r²SCAN run on KB4O6 (space group P-3) finished: volume = 11.9 Å³/atom
r2SCAN+rVV10 run on ScZr5ZnSb (space group Pmm2) finished: volume = 21.3 Å³/atom
r2SCAN+rVV10 run on KZr4Cu2Si4P2Se2F (space group I4/mmm) finished: volume = 18.1 Å³/atom
r²SCAN run on Y2TaO4(PO4) (space group I-4m2) finished: volume = 13.4 Å³/atom
r2SCAN+U run on TlCu3Ni3Ga(P2O7)4 (space group P1) finished: volume = 11.2 Å³/atom
r²SCAN run on TaO(PO4) (tantalum oxide phosphate) (space group Pnma) finished: volume = 14.6 Å³/atom [expt.: TaO(PO4) (P21/c): volume 14.08 Å³/atom (diffraction)]
r²SCAN run on CaMg2N2 (calcium magnesium nitride) (space group P-3m1) finished: volume = 13.0 Å³/atom
r2SCAN+rVV10 run on Al2TeSe2 (space group I41md) finished: volume = 28.2 Å³/atom
r²SCAN run on Rb2Pb2Ti2O7 (space group P-3m1) finished: volume = 19.9 Å³/atom
r²SCAN run on L12 FePd3 (space group Pm-3m) finished: volume = 14.5 Å³/atom
r2SCAN+rVV10 run on TbLu3Br6 (space group P2/m) finished: volume = 28.6 Å³/atom
r²SCAN run on Lu2YN3 (space group Immm) finished: volume = 13.8 Å³/atom
r2SCAN+rVV10 run on LiY2AgTe4 (space group P21) finished: volume = 29.5 Å³/atom
rev-vdW-DF2 run on HfSe3 (space group P21/m) finished: volume = 23.4 Å³/atom
r²SCAN run on K3NbO3(O2) (space group Pnma) finished: volume = 18.0 Å³/atom
r²SCAN run on RbAgZrSeS2 (space group Pnma) finished: volume = 25.6 Å³/atom
r²SCAN run on HfTaSiBO8 (space group I-4m2) finished: volume = 9.8 Å³/atom
r²SCAN run on Ti9Pt2C8 (space group R-3m) finished: volume = 11.1 Å³/atom
r²SCAN run on Ti6GeSi (space group P-4) finished: volume = 16.6 Å³/atom
LDA run on LaNi5 (lanthanum pentanickel) (space group P6/mmm) finished: volume = 13.2 Å³/atom [expt.: volume 14.42 Å³/atom (diffraction)]
vdW-DF3-opt2 run on ZrTa3S2 (space group P4/nmm), nonmagnetic calculation finished: volume = 17.5 Å³/atom
r2SCANh run on Cu16InB15Se16S16 (space group P1) finished: volume = 15.8 Å³/atom
r²SCAN run on Zr3SnO8 (space group P-43m) finished: volume = 11.2 Å³/atom
r²SCAN run on Ta3W12ReN24 (space group P-31m) finished: volume = 11.0 Å³/atom
r²SCAN run on Th4Co17Ir3 (space group P-62m) finished: volume = 14.8 Å³/atom
r2SCAN+rVV10 run on CsBaAu2Sb2 (space group P-3m1) finished: volume = 33.8 Å³/atom
r²SCAN run on Rh2Pd5Au6Hg2Cd12 (space group Cmmm) finished: volume = 18.0 Å³/atom
r2SCAN+rVV10 run on TlYZnS3 (space group Cmcm) finished: volume = 24.1 Å³/atom
r2SCAN+U run on Tl2Mo3O12 (space group R-3) finished: volume = 19.8 Å³/atom
r²SCAN run on Ti3CuAu2 (space group P21/m) finished: volume = 16.0 Å³/atom
r2SCAN+U run on ZnNiPt3O8 (space group R-3m) finished: volume = 12.2 Å³/atom
r²SCAN run on Zr6Os4Hg3 (space group I4/mmm) finished: volume = 19.2 Å³/atom